{"formula": "LiCoC₄O₄", "sg": "P-43m, #215", "lab value": "a = 5.542 Å (crystal structure determination)", "xc": "DFT (r2SCAN)", "a [angstrom]": 5.558}
{"formula": "AlBN2", "sg": "P-4m2", "case": "(100) surface, 7.0 Å film", "xc": "DFT (r2SCAN)", "specific surface energy [J/m^2]": 2.12}